Ga5NAs4 (space group R3m) was studied in PET-OMAD-S (machine-learned potential), where its elastic stiffness c44 equals 33.73 GPa, its Poisson's ratio ν_H in the Hill approximation equals 0.304, its empirically predicted hardness H_V equals 5.056 GPa, its longitudinal sound speed in the polycrystalline material equals 4.684 km s⁻¹, its speed of sound (shear waves, polycrystal) equals 2.486 km s⁻¹ and its Debye temperature Θ_D from the average sound velocity equals 303.2 K.
FeCo2Sb (space group I4/mmm) was studied in SevenNet-l3i5 (machine-learned potential), where its elastic stiffness c44 equals 50.57 GPa, its Poisson's ratio ν_H in the Hill approximation equals 0.407, its longitudinal sound speed in the polycrystalline material equals 4.700 km s⁻¹, its speed of sound (shear waves, polycrystal) equals 1.858 km s⁻¹ and its Debye temperature Θ_D from the average sound velocity equals 264.4 K.
Within PET-OMat-S (machine-learned potential), tetragonal Mn2 Nb1 Ta1 (space group P4/mmm, no. 123) is found to have an elastic stiffness c44 of 75.22 GPa, a Poisson's ratio ν_H in the Hill approximation of 0.306, a longitudinal sound speed in the polycrystalline material of 5.627 km s⁻¹, a speed of sound (shear waves, polycrystal) of 2.974 km s⁻¹ and a Debye temperature Θ_D from the average sound velocity of 406.7 K.
tetragonal Al1 Mo2 Ru4 Si5 (space group I4/mmm, no. 139) was studied in PET-OMAD-S (machine-learned potential), where its elastic stiffness c44 equals 97.25 GPa, its Poisson's ratio ν_H in the Hill approximation equals 0.327, its longitudinal sound speed in the polycrystalline material equals 6.536 km s⁻¹, its speed of sound (shear waves, polycrystal) equals 3.314 km s⁻¹ and its Debye temperature Θ_D from the average sound velocity equals 472.4 K.
Within vdW-DF3-opt2, hexagonal Ag2 Rb2 Se1 Te1 (space group P6̄m2, no. 187) is found to have an elastic stiffness c44 of 13.69 GPa, a Poisson's ratio ν_H in the Hill approximation of 0.264, a longitudinal sound speed in the polycrystalline material of 3.080 km s⁻¹, a speed of sound (shear waves, polycrystal) of 1.744 km s⁻¹ and a Debye temperature Θ_D from the average sound velocity of 182.7 K.
rhombohedral Ba1 Cr1 F6 (space group R3̄, no. 148) was studied in DFT-PBEsol, where its elastic stiffness c44 equals 2.68 GPa and its maximum spin magnetic moment on a single atom equals 1.686 μ_B.
trigonal Al3 Ga5 Sb8 (space group P3m1, no. 156) was studied in PET-OMat-S (machine-learned potential), where its elastic stiffness c44 equals 23.93 GPa, its Poisson's ratio ν_H in the Hill approximation equals 0.244, its empirically predicted hardness H_V equals 4.182 GPa, its longitudinal sound speed in the polycrystalline material equals 4.113 km s⁻¹, its speed of sound (shear waves, polycrystal) equals 2.393 km s⁻¹ and its Debye temperature Θ_D from the average sound velocity equals 254.1 K.
hexagonal Cu1 Sb1 Sr1 (space group P6̄m2, no. 187) was studied in MACE-MPA-0 (machine-learned potential), where its elastic stiffness c44 equals 24.49 GPa, its Poisson's ratio ν_H in the Hill approximation equals 0.210, its longitudinal sound speed in the polycrystalline material equals 3.803 km s⁻¹, its speed of sound (shear waves, polycrystal) equals 2.305 km s⁻¹ and its Debye temperature Θ_D from the average sound velocity equals 252.8 K. In the lab, Cu1 Sb1 Sr1 (P63/mmc) shows a longitudinal speed of sound of 4.24 km/s (at room temperature, by ultrasonic pulses, on a polycrystal), a transverse speed of sound of 2.5 km/s (polycrystal, 295 K, ultrasonic pulse) and a Debye temperature of 279 K (polycrystal, from elastic constants, from room-temperature ultrasonic sound velocities).